hybrid DFT (HSE06) run on Cd3Hg3STe5 [Cm], neutral interstitial Cd (Cd_i), 36-atom cell finished: calculated widest band gap in the vicinity of the Fermi level = 0.917 eV, calculated HOMO-LUMO gap = 0.917 eV
MACE-MPA-0 (machine-learned potential) run on YAl3N4 [P3m1], (11-20) facet, 6.5 Å film finished: surface formation energy = 1.08 J/m^2
DFT (PBEsol) run on LiMnAs [P4/nmm], neutral Li-on-Mn antisite, 24-atom cell, from the pure elements finished: defect formation enthalpy ΔH_f = -0.55 eV
DFT (PBEsol) run on fcc Co finished: N(E) within ~0.2 eV of E_F = 1.210 states/eV per atom, mean Fermi speed = 3.639 10⁵ m/s, degree of spin polarisation around E_F = -74.21 %, highest spin moment of any atom = 1.682 Bohr magnetons [experiment: Co (cubic close-packed (fcc), nanocrystalline, Fm-3m): ordered moment 1.8 μB (film, 21.6 nm, for Co, 300 K, SQUID magnetometry)]
DFT (PBEsol) run on PtSn4 [Ccce], (001) surface, 9.6 Å film finished: work function Φ = 4.35 eV [experiment: PtSn4 (orthorhombic PtSn4, Ccce): work function 4.7 eV (film, (010) face, photoemission secondary electron cut-off)]
DFT (PBEsol) run on LaYCu2Sb4 [P4mm], Ba on the La site (BaLa), 1 in 4 (remark: doubtful) finished: substitution energy E_sub = 0.99 eV
rev-vdW-DF2 run on ordered Sn0.5Ge0.5S0.5Se0.5 [Pmc21], free-standing 2D crystal, 4 layers (remark: doubtful) finished: EA = 4.54 eV
PBE+D3(BJ) run on MoReS4 [Cm], free-standing 2D crystal, 2 layers finished: cleavage energy E_cl = 0.59 J/m^2